In2NAs (No. 31), +3.6% biaxial strain in the (001) plane, other dimensions held by PW91 (remark: doubtful) → total energy per atom referenced to zero strain 26.54 meV per atom
Ga2TeSe (R3m), at 2 GPa by PBE+D3(BJ) (remark: doubtful: the gap is so narrow that the bands may be crossed or inverted) → calculated bandgap 0.12 eV [expt.: GaTe0.5Se0.5 (alloy, monoclinic, C2/m): band gap 1.8 eV (nanostructure, photoluminescence)]
CdZnSeTe (No. 156), -0.5% biaxial strain in the (0001) plane by DFT-PBE (remark: without LO-TO splitting) → highest Γ-point phonon frequency 196 cm^-1
FeCoMn2 (No. 225), on the lattice of FeCoPd2 by DFT-PBEsol → calculated bandgap 0.00 eV
Rh6B2Sn5 (P-62m), +1.6% uniaxial strain along [11-20] by DFT-PBEsol → cell length a 6.577 angstrom, lattice parameter c 5.534 angstrom, mass density 9.769 g cm⁻³, mean nearest-neighbor separation 2.379 angstrom, minimum first-shell coordination distance d_min of Sn 2.651 angstrom, longest Sn bond length in the first coordination shell 2.882 angstrom [expt.: unstrained Rh6B2Sn5 (P-62m): a = 6.548, c = 5.573 Å]
HfZrSe4, sheet, -3% uniaxial strain along a shortest lattice vector by DFT-PBEsol → conduction band minimum below the vacuum level 5.22 eV
WMn3Co4P4 (No. 6), +0.75% biaxial strain in the (100) plane by DFT-PBEsol → DOS within ~0.4 eV of EF 0.591 states/eV per atom, degree of spin polarisation around EF -10.54 %, largest local magnetic moment (spin contribution) 3.006 Bohr magnetons
Ti2InC MAX phase, at 12 GPa by LDA (VWN) → DOS within ~0.2 eV of EF 0.298 states/eV per atom
rock-salt barium oxide (No. 225) by DFT-PBEsol (remark: doubtful; without LO-TO splitting) → highest Γ-point phonon frequency 100 cm^-1 [expt.: highest zone-centre phonon 146 cm⁻¹ (infrared TO mode)]
NaSb (No. 227) by PET-OMat-S (machine-learned potential) (remark: without LO-TO splitting) → highest Γ-point phonon frequency 144 cm^-1
GeSi2N4 (No. 6), +0.8% uniaxial strain along [001] by HSE06@PBE → calculated direct gap Eg,dir 5.337 eV
W4SeTe7 (No. 6), -3% biaxial strain in the (001) plane by DFT (LDA) (remark: doubtful: the average over energy may be far from the value at the Fermi level itself, and can even change the other way) → DOS within ~0.4 eV of EF 0.270 states/eV per atom